Computed values

Th<sub>2</sub>N<sub>2</sub>BrCl in P4mm, #99 | DFT (r2SCAN) | volume: 21 Å³ per atom
magnesium acetylide in C2/m, #12 | r²SCAN-L | volume: 12 Å³ per atom
YPd2Al3 in P6/mmm, +1.5% biaxial strain in the (10-10) plane | DFT (r2SCAN) | volume: 18 Å³ per atom
MgVCl<sub>6</sub> (magnesium vanadium chloride) in R-3, #148 | MACE-MPA-0 (machine-learned potential) | volume: 23 Å³ per atom
wurtzite cadmium oxide, uniaxial [1-100] strain of +1% | SOGGA | volume: 16 Å³ per atom [measured: unstrained CdO (Fm-3m): volume 12.95 Å³/atom (diffraction)]
TaInS<sub>2</sub> (tantalum indium sulfide) in P-6m2, #187 | DFT (r2SCAN) | volume: 21 Å³ per atom
intermetallic Mo<sub>2</sub>NiGa in F-43m, #216 | DFT (r2SCAN) | volume: 14 Å³ per atom
intermetallic V<sub>6</sub>IrGa in Pm-3, #200 | PET-OMat-S (machine-learned potential) | volume: 14 Å³ per atom